Mo2WTe6, sheet by LDA → ionization potential 5.09 eV
YScN2 in C2/m, (010) surface plane, 5.0 Å film by GGA-PBEsol → ionization potential 3.14 eV
Al2CS in R3m, (11-20) surface plane, 5.1 Å film by GGA-PBEsol → ionization potential 4.46 eV
AgSbBr4 in P2/m, 2D sheet, 3 layers by PBE0@PBE → ionization potential 7.45 eV
tellurium(VI) oxide in Pnma, (100) surface plane, 7.9 Å film by GGA-PBE → ionization potential 8.89 eV
MnBi2Te4 in R-3m, 2D sheet, 2 layers by PBE+D3(BJ) → ionization potential 4.56 eV
arsenic(III) iodide in P-31m, 2D sheet, 3 layers by LDA → ionization potential 6.24 eV
boron monophosphide, thin (10-10)-oriented layer, about 8 Å thick by GGA-PBEsol → ionization potential 5.11 eV
AlNbAs2Br2 in Pm, sheet, 2 layers by optB88-vdW (remark: doubtful) → ionization potential 5.56 eV
r-boron nitride, 2D sheet, 1 layer by PBE0@PBE → ionization potential 7.02 eV
Sb2OTe2 in C2/m, 2D sheet, 2 layers by PBE+D3(BJ) → ionization potential 4.49 eV
zinc blende gallium(III) arsenide, (110) surface plane, 22.4 Å film by MS2 → ionization potential 5.10 eV [measured: ionisation energy 5.49 eV ((110) face, photothreshold)]
GaAl3N3P in P3m1, (11-20) surface plane, 8.2 Å film by GGA-PBEsol → ionization potential 4.61 eV
lithium bismuthate in R-3c, (11-20) surface plane, 8.1 Å film by GGA-PBEsol → ionization potential 7.20 eV
scheelite-type rubidium pertechnetate in I41/a, (001) surface plane, 13.1 Å film by GGA-PBE → ionization potential 7.16 eV
InGaAl2P4 in Cm, (010) surface plane, 7.9 Å film by GGA-PBEsol → ionization potential 5.56 eV
titania in Pnma, (001) surface plane, 4.5 Å film by GGA-PBE → ionization potential 6.36 eV [measured: TiO2 (P42/mnm): ionisation energy 7.36 eV (single crystal, (001) face, photoelectron spectroscopy)]
VSnO4 in Cmmm, (100) surface plane, 6.5 Å film by PW91 → ionization potential 6.64 eV
WMoSe4 in C2/m, 2D sheet, 1 layer by vdW-DF-C09 → ionization potential 5.58 eV
LiCuBr2 in P-4m2, 2D sheet, 1 layer by rSCAN → ionization potential 5.71 eV
corundum-type gallia, (0001) surface plane, 13.4 Å film by GGA-PBEsol → ionization potential 6.93 eV
B1 strontium monotelluride, (110) surface plane, 14.0 Å film by GGA-PBEsol → ionization potential 4.18 eV
gallium monosulfide in R-3m, 2D sheet, 1 layer by PBEsol+D3 → ionization potential 6.12 eV [measured: GaS (P63/mmc): ionisation energy 6.5 eV]
silicon dioxide, thin (001)-oriented layer, about 9 Å thick, with S for the outermost O by GGA-PBE → ionization potential 7.07 eV